Computed values

According to DFT (PBEsol), tetragonal Ag₂MgO₄Si (I4̄) (at 4 GPa) has a CBM effective mass of 0.36 m₀.

At the BLYP level, trigonal BaO₈V₂Zr (P3̄m1) shows a calculated lowest direct bandgap of 3.027 eV.

At the DFT (PBEsol) level, PbSiGe2 (Amm2) (-1.6% uniaxial strain along [100]) shows a mean atomic volume of 25.8 Å³ per atom.

According to PBE0, orthorhombic GeO₄Ti (Cmmm) has a calculated lowest direct bandgap of 3.510 eV.

At the DFT (PBEsol) level, Pb3CdSe4 (P4/mmm) (+2% biaxial strain in the (100) plane) shows a mean atomic volume of 27.7 Å³ per atom.

According to DFT (PBEsol), CuAl4MnSe8 (R3m) has a net magnetization of 0.28 μB/atom.

At the r2SCAN+D3(BJ) level, triclinic C₄H₁₂F₄O₂Se₂Sn₂ (P1̄) (at 2 GPa) (remark: without LO-TO splitting) shows a highest-frequency Γ mode without LO–TO splitting of 3199 cm-1.

At the hybrid DFT (HSE06) level, ScPd2Al3 (P6/mmm) (remark: without LO-TO splitting) shows a highest-frequency Γ mode without LO–TO splitting of 491 cm-1.

According to DFT (PBEsol), perovskite BiO₃Sr (biaxially strained by +3% in the (010) plane) has a mean atomic volume of 15.9 Å³ per atom. When unstrained BiO3Sr (P21/c) is measured, the volume is 15.38 Å³/atom (diffraction).

At the MACE-MPA-0 (machine-learned potential) level, orthorhombic Hf₂PtSi₄Ta (Pmm2) (remark: doubtful: it relaxed to a cell whose proportions differ from the given one's by over 8%) shows an E_f of -0.37 eV/atom.

According to r2SCAN-L, orthorhombic PdV₄ (Fmmm) (at 12 GPa) has a DOS within ~0.2 eV of EF of 1.194 states/eV per atom.

At the TM level, perovskite O₃RbU shows a net magnetization of 0.20 μB/atom.

According to DFT (LDA), monoclinic Ga₄InN₂P₂Sb (Cm) (at 5 GPa) has a DOS within ~0.2 eV of EF of 0.100 states/eV per atom.

According to hybrid DFT (HSE06), low quartz (O₂Si) has a calculated lowest direct bandgap of 8.081 eV. In the lab, O2Si (P42/mnm) shows an optical gap of 8.75 eV (single crystal, 290 K, optical absorption threshold).

According to MACE-MPA-0 (machine-learned potential), double perovskite La₂LiO₆Ta (at 6 GPa) has a mean atomic volume of 12.6 Å³ per atom.

According to AM05, tetragonal GaNi₄SnTi₂ (P4/mmm) has a mean atomic volume of 13.2 Å³ per atom.

According to DFT (PBEsol), tetragonal AgIn₅La (P4/mmm) ((001)-plane biaxial strain: -2.25%, cell clamped out of plane) (remark: doubtful) has a DOS within ~0.2 eV of EF of 0.413 states/eV per atom.

At the WC level, CuAu-type CuGaS₂ shows an E_f of -0.66 eV/atom.

At the PET-OMat-S (machine-learned potential) level, BaPdO3 (P63/mmc) (remark: doubtful: the cell is unstable against strain in DFT) shows an elastic stiffness coefficient c11 of 128.4 GPa, an elastic stiffness coefficient c12 of 55.45 GPa, an elastic stiffness coefficient c13 of 30.40 GPa, an elastic stiffness coefficient c33 of 180.5 GPa and an elastic stiffness coefficient c44 of -14.06 GPa.

At the PET-OMAD-S (machine-learned potential) level, CaZn2Ga (R-3m) (remark: without LO-TO splitting) shows a highest-frequency Γ mode without LO–TO splitting of 209 cm-1.

According to DFT (PBEsol), rhombohedral AuF₆Rb (R3̄m) has a G_Hill of 6.56 GPa, a VRH-averaged elastic modulus E of 17.28 GPa, an elastic stiffness coefficient c11 of 27.51 GPa, an elastic stiffness coefficient c12 of 12.20 GPa, an elastic stiffness coefficient c13 of 6.88 GPa and an elastic stiffness coefficient c33 of 35.15 GPa.

At the PET-OMat-S (machine-learned potential) level, orthorhombic CaGeIrSn (Cmc2₁) (at 2 GPa) shows a mean atomic volume of 20.5 Å³ per atom.

At the r2SCAN+rVV10 level, cubic BiCu₃Se₄ (P4̄3m) shows a DOS within ~0.2 eV of EF of 0.587 states/eV per atom.

At the DFT (PBEsol) level, hexagonal Cu₂Ga₂HfZr (P6̄m2) (ordered P6̄m2 structure with 50% unlike-atom pairs) shows a DOS within ~0.4 eV of EF of 0.647 states/eV per atom.